{"compound": "AlGa7Sb4As4", "space_group": "Pm", "method": "HSE06", "calculated band gap [eV]": 0.62}
{"compound": "CaKSiS3", "space_group": "C2/m", "method": "HSE06", "calculated band gap [eV]": 3.72}
{"compound": "ZrYBaRb3Sb4", "space_group": "P1", "method": "HSE06", "calculated band gap [eV]": 1.16}
{"compound": "Ga2BeGeN4", "space_group": "P-42m", "method": "HSE06", "calculated band gap [eV]": 3.81}
{"compound": "K2Hf3O8", "space_group": "P2_1/m", "method": "r²SCAN0", "calculated band gap [eV]": 6.48}
{"compound": "ZnGa12As2Te13", "space_group": "Cm", "method": "DD-r²SCANH with spin-orbit coupling", "calculated band gap [eV]": 0.97}
{"compound": "AuK2P", "space_group": "Cmcm", "method": "r²SCAN", "calculated band gap [eV]": 1.14}
{"compound": "Tl2Ti2O7", "space_group": "C2/m", "method": "r²SCAN", "calculated band gap [eV]": 2.19}
{"compound": "TaMn3O8", "space_group": "Cmmm", "method": "HSE06", "calculated band gap [eV]": 1.82}
{"compound": "Zr2CS MAX phase", "space_group": "P63/mmc", "method": "GGA-PBEsol", "calculated band gap [eV]": 0.00, "measured": "band gap = 0 eV (211 MAX phase, hexagonal, metallic, no gap)"}
{"compound": "LuReN2", "space_group": "I-42d", "method": "HSE06", "calculated band gap [eV]": 0.00}
{"compound": "Nb5Ti3Al3Li4O25", "space_group": "Cm", "method": "HSE06", "calculated band gap [eV]": 3.09}